Simulation summary

anhydrite II (calcium sulfate), +0.8% uniaxial strain along [100]; r²SCAN (remark: without LO-TO splitting); highest-frequency Γ mode without LO–TO splitting 1149 cm⁻¹; vs experiment: unstrained CaSO4 (Cmcm): highest zone-centre phonon 1160 cm⁻¹ (Raman)